| Formula | Space group | Case | lab value | Functional | Result |
|---|---|---|---|---|---|
| β-GaSe | P63/mmc | -2% uniaxial strain along [11-20] | unstrained GaSe (P63/mmc): a = 3.749, c = 15.907 Å; unstrained GaSe (hexagonal, P63/mmc): density = 5.03 g/cm³ | HSE06+D3 | a-axis length 3.755 Å; length of lattice vector c 16.48 Å; crystal density 4.970 g/cm3; average nearest-neighbor distance 2.445 Å; shortest Se–X distance (X in the first shell) 2.445 Å; longest Se–X distance (X = first-shell neighbor) 2.459 Å |
| tetragonal PbHg4Te5 | I-4m2, no. 119 | - | - | HSE06 hybrid DFT | a-axis length 4.700 Å; length of lattice vector c 34.16 Å; crystal density 7.252 g/cm3; average nearest-neighbor distance 2.880 Å |
| orthorhombic Sn4SiGe3 | Pmm2, no. 25 | - | - | r2SCAN meta-GGA | a-axis length 4.290 Å; b 4.299 Å; length of lattice vector c 12.27 Å; crystal density 5.288 g/cm3; average nearest-neighbor distance 2.608 Å |
| tetragonal trinickel phosphide | I-4, no. 82 | uniaxially strained by +1.2% along [001] | unstrained Ni3P (Fe3P type, I-4): density = 7.7 g/cm³ (298 K); unstrained Ni3P (I-4): a = 8.95, c = 4.385 Å (diffraction) | r2SCAN meta-GGA | a-axis length 8.829 Å; length of lattice vector c 4.377 Å; crystal density 8.062 g/cm3; average nearest-neighbor distance 2.212 Å; shortest Ni–X distance (X in the first shell) 2.189 Å; longest Ni–X distance (X = first-shell neighbor) 2.969 Å |
| tetragonal Co5Pt4 | I4/mmm, no. 139 | - | - | r2SCAN meta-GGA | a-axis length 7.861 Å; length of lattice vector c 3.797 Å; crystal density 15.21 g/cm3; average nearest-neighbor distance 2.494 Å |
| orthorhombic Ag2InBi3 | Amm2, no. 38 | +0.5% equibiaxial strain in (001) | - | r2SCAN meta-GGA | a-axis length 3.463 Å; b 5.121 Å; length of lattice vector c 18.09 Å; crystal density 9.910 g/cm3; average nearest-neighbor distance 2.995 Å; shortest Bi–X distance (X in the first shell) 3.036 Å |
| tetragonal Nb5Mo3 | P4/mmm, no. 123 | under 10 GPa | - | r2SCAN meta-GGA | a-axis length 3.188 Å; length of lattice vector c 12.81 Å; crystal density 9.599 g/cm3; average nearest-neighbor distance 2.739 Å; shortest Nb–X distance (X in the first shell) 2.730 Å; longest Nb–X distance (X = first-shell neighbor) 3.267 Å |
| orthorhombic C5H3I2N | Fmm2, no. 42 | under 3 GPa | C5H3I2N (Fmm2): a = 6.804, b = 17.011, c = 6.196 Å (148 K, diffraction, on the paper's own axes) | HSE06+D3 | a-axis length 6.288 Å; b 16.40 Å; length of lattice vector c 5.949 Å; crystal density 3.583 g/cm3; average nearest-neighbor distance 1.328 Å; shortest I–X distance (X in the first shell) 2.086 Å |